Computed values

Q: What does PBE give for orthorhombic IrCo5 in Amm2 (-1% (100) biaxial strain)?
A: The magnetic moment is 1.4 μB/atom.

Q: What does PBEsol give for hexagonal CrS in P63/mmc?
A: The magnetic moment is 0.0 μB/atom.

Task: estimate the PBEsol result for monoclinic VTa2NbO8 in Pm.
Answer: magnetic moment 0.2 μB/atom

Q: What does RPBE+D3 give for a two-dimensional crystal of CuF2 (in-plane strain: +1.2%, biaxial)?
A: The magnetic moment is 0.3 μB/atom.

Task: estimate the PBEsol result for cubic Ce3In in Pm-3m (-0.75% (110) biaxial strain).
Answer: magnetic moment 0.5 μB/atom

Task: estimate the r2SCAN result for Sr2FeCoO6 in Fm-3m.
Answer: magnetic moment 0.6 μB/atom
When SrFe0.5Co0.5O3 (alloy, Pm-3m) is measured, the saturation moment per atom is 0.604 μB.

Q: What does PBE give for tetragonal Fe2IrPd5 in I4/mmm (external pressure of 8 GPa)?
A: The magnetic moment is 1.0 μB/atom.

Q: What does PBE give for orthorhombic La2NiO4 in Cmce (remark: not the ground state)?
A: The magnetic moment is 0.2 μB/atom.

Q: What does PBEsol give for inverse spinel Fe3O4?
A: The magnetic moment is 0.6 μB/atom.
Measurements on it find a saturation moment per atom of 0.6 μB (spinel, from saturation magnetisation).

Task: estimate the r2SCAN result for monoclinic LiAg3Rh2O6 in C2/m (+4.5% uniaxial deformation along [001]).
Answer: magnetic moment 0.2 μB/atom

Q: What does r2SCAN give for NbFe2Al in Fm-3m (on the lattice of VFe2Al)?
A: The magnetic moment is 0.0 μB/atom.

Q: What does LDA+U give for monoclinic MnBr2 in C2/m (+0.8% (001) biaxial strain)?
A: The magnetic moment is 0.0 μB/atom.

Task: estimate the LDA result for rhombohedral TiIrO3 in R3c.
Answer: magnetic moment 0.0 μB/atom

Q: What does PBEsol give for orthorhombic Cu2MnSn in Ama2 (+1.5% strain along [100], no Poisson relaxation) (remark: not the ground state)?
A: The magnetic moment is 0.7 μB/atom.
Experimentally, unstrained Cu2MnSn (Fm-3m) has a saturation moment per atom of 1.02 μB (printed as average moment per Mn atom).

Q: What does PBE+U give for orthorhombic La4Os4Fe2O19 in I222?
A: The magnetic moment is 0.3 μB/atom.

Task: estimate the PW91 result for MnFe2Ni3 in P2/m (+3% biaxial strain in the (001) plane).
Answer: magnetic moment 1.8 μB/atom

Q: What does PBEsol give for cubic Pb2ZnReO6 in Fm-3m?
A: The magnetic moment is 0.0 μB/atom.

Q: What does PBEsol give for Co3Pt2Ni3 in P-4m2 (+1% biaxial strain in the (001) plane)?
A: The magnetic moment is 1.0 μB/atom.

Q: What does LDA+U give for monoclinic TiCu3O4 in P2/m (external pressure of 4.5 GPa)?
A: The magnetic moment is 0.1 μB/atom.

Task: estimate the LDA result for Fe2PI in R-3m.
Answer: magnetic moment 0.4 μB/atom

Task: estimate the PBE result for cubic ordered Mg0.5Cd0.5Ti2O4 in F-43m.
Answer: magnetic moment 0.2 μB/atom

Task: estimate the r2SCAN result for trigonal HgMnTe2 in P-3m1.
Answer: magnetic moment 0.8 μB/atom

Q: What does PBE give for orthorhombic HfCo2Al2 in Pbcm?
A: The magnetic moment is 0.0 μB/atom.

Q: What does PW91+U give for tetragonal SrGdCuO4 in I4mm?
A: The magnetic moment is 1.0 μB/atom.

Task: estimate the HSE06 result for tetragonal Sn2HfRuO6 in P4/mmm (external pressure of 16 GPa).
Answer: magnetic moment 0.2 μB/atom

Task: estimate the LDA (VWN) result for fcc Co.
Answer: magnetic moment 1.6 μB/atom
As measured, Co (Fm-3m) has a saturation moment per atom of 1.7 μB (fcc, bulk phase value).

Q: What does PBE+U give for monoclinic AuFeO3 in Cm?
A: The magnetic moment is 0.0 μB/atom.

Task: estimate the PBE result for MnHg2Te3 in Cm (+3% shear strain between [010] and [001]).
Answer: magnetic moment 0.0 μB/atom

Task: estimate the PBE result for LiFe2CuO6 in R32 (remark: not the ground state).
Answer: magnetic moment 0.6 μB/atom

Q: What does PBEsol give for KTiPCl in R3m (-1.5% uniaxial strain along [0001])?
A: The magnetic moment is 0.2 μB/atom.

Task: estimate the LDA result for orthorhombic MgFeO2 in Pmmm (-0.5% (001) biaxial strain).
Answer: magnetic moment 0.0 μB/atom

Q: What does BLYP+U give for MgMnF4 in Cmmm (+3% uniaxial strain along [010])?
A: The magnetic moment is 0.8 μB/atom.